Simulation summary

monoclinic YInScAlN4 (No. 8), (0 1 0)-oriented surface, 7.0 Å slab by DFT (PBE) -> electron affinity 2.76 eV
delafossite CuInO2 (No. 166) by HSEsol -> theoretical direct gap Eg,dir 2.390 eV
monoclinic CuAl6 (No. 12), (1 0 0)-oriented surface, 8.9 Å slab by DFT (PBE) (remark: doubtful) -> N(E) within ~0.2 eV of EF 0.353 states/eV per atom
rutile SnO2 (P42/mnm) by RPBE -> enthalpy of formation -1.31 eV/atom; vs experiment: formation enthalpy = -580.7 kJ/mol (tetragonal, 298 K)
trigonal Co2NiSi6 (No. 164), neutral cobalt-on-nickel antisite, 36-atom simulation cell, with respect to the elemental phases by PET-OMat-S (machine-learned potential) -> formation energy -0.19 eV
rutile GeO2, (1 0 0)-oriented surface, 13.3 Å slab by PBE+D3(BJ) (remark: doubtful: it includes the strain energy of another functional's geometry) -> surface formation energy 1.15 J m-2
monoclinic PdNiSi2 (No. 11), (0 0 1)-oriented surface, 5.8 Å slab by r2SCAN meta-GGA -> N(E) within ~0.2 eV of EF 0.508 states/eV per atom
orthorhombic AgPAsI (No. 25), sulfur replacing arsenic, substitution level 1/8 by DFT (PBEsol) -> average distance from the dopant site to its nearest neighbor 1.983 Å, ΔV/V (per-atom volumes) 2.422 %
CoFe, (110)-oriented film, thickness of about 8 Å, with substitution of the outermost Fe by Ti by RPBE (remark: doubtful) -> theoretical Eg 0.00 eV
orthorhombic HfSiO4 (No. 69) by MACE-MPA-0 (machine-learned potential) -> atomic volume 24.0 Å^3/atom; vs experiment: HfSiO4 (I41/amd): volume = 10.73 Å³/atom (diffraction)
AlBN2 (P3m1), (11-20) surface, 5.7 Å film by DFT (PBE) -> IP 5.08 eV
LaCoSi (P4/nmm), (100) surface, 6.1 Å film by vdW-DF-C09 -> total magnetic moment per atom 0.00 μB per atom
tetragonal In2AlSb3 (No. 119) by LAK -> theoretical Eg 0.95 eV
hexagonal Tl (No. 194), (11-20)-oriented surface, 5.2 Å slab by WC (remark: doubtful: it includes the strain energy of another functional's geometry) -> surface formation energy 0.41 J m-2; vs experiment: Tl (phase not stated): mean surface energy = 0.562 J/m² (545 K, in vacuum or argon)
monoclinic GeP (No. 12) by HSE06@PBE -> theoretical Eg 0.73 eV; vs experiment: band gap = 0.9 eV
monoclinic TiNb2N3 (No. 11), bismuth replacing titanium, substitution level 1/4 by r²SCAN+D3(BJ) -> N(E) within ~0.4 eV of EF 0.330 states/eV per atom
orthorhombic PtPdSi2 (No. 31), (1 0 0)-oriented surface, 5.3 Å slab by DFT (PBEsol) -> N(E) within ~0.2 eV of EF 0.455 states/eV per atom
TiCoSi (Pnma), (100) surface, 12.1 Å film by DFT (PBEsol) -> surface formation energy 2.95 J m-2
triclinic Li2Ga2AlGe (No. 1) by DFT (PBE) -> N(E) within ~0.4 eV of EF 0.261 states/eV per atom
tetragonal NaReO4 (No. 88) by DFT (PBEsol) -> atomic volume 13.9 Å^3/atom
L12 HfIr3 by r2SCAN meta-GGA -> N(E) within ~0.4 eV of EF 0.651 states/eV per atom
rutile TiO2 (P42/mnm), Zr substituting for Ti, 1 in 8 by DFT (PBE) -> cell length a 4.698 Å, lattice constant c 3.011 Å, average nearest-neighbor distance at the 6-coordinate dopant site 2.091 Å, ΔV/V (per-atom volumes) 3.698 %
alpha-quartz SiO2 (No. 154) by HSE06@PBE -> theoretical width of the largest electronic gap close to EF 7.537 eV, theoretical HOMO-LUMO gap 7.537 eV; vs experiment: band gap = 9.0 eV (quartz, approximate)
cubic AlIn3N4 (No. 215) by r²SCAN+rVV10 -> theoretical width of the largest electronic gap close to EF 0.836 eV, theoretical HOMO-LUMO gap 0.836 eV